Calculated properties

Q: What does AM05 give for Pb6S5Te in #12?
A: The mean atomic volume is 27 Å^3/atom.

Task: estimate the GGA-PBEsol result for AlBAs2 in #160 (uniaxial [1-100] strain of -3%).
Answer: mean atomic volume 18 Å^3/atom

Task: estimate the PET-OMat-S (machine-learned potential) result for CoNb in #123.
Answer: mean atomic volume 14 Å^3/atom

Q: What does PET-OMat-S (machine-learned potential) give for Mg2GeO4 in Imma (+2% uniaxial strain along [001])?
A: The mean atomic volume is 11 Å^3/atom.
As measured, unstrained Mg2GeO4 (Fd-3m) has a volume of 10.01 Å³/atom (diffraction).